Calculated properties

When KBe2(BO3)F2 in R32 is calculated with DFT-PBEsol, the theoretical band gap is 6.14 eV. When it is measured, the optical gap is 9.7 eV (7 K, lowest).
When tetragonal Pb₂Cl₃F in #132 is calculated with DFT-HSE06, the theoretical band gap is 4.15 eV.